Ba2PdO3 (Immm): theory against experiment

Volume: lab: 17.39 Å³/atom (diffraction) | calculated: HSE06 17.37 Å³/atom; PBEsol 16.97 Å³/atom; CHGNet 0.3.0 (machine-learned potential) 18.24 Å³/atom; PBE 17.84 Å³/atom; GAM 18.59 Å³/atom; LDA 16.64 Å³/atom; PET-MAD-S 1.6 (machine-learned potential) 17.5 Å³/atom; WC 17.18 Å³/atom; vdW-DF-cx 17.31 Å³/atom; PET-OMat-S (machine-learned potential) 18.13 Å³/atom; LAK 18.25 Å³/atom; r²SCAN 17.5 Å³/atom; rev-vdW-DF2 17.4 Å³/atom; HISS 17.22 Å³/atom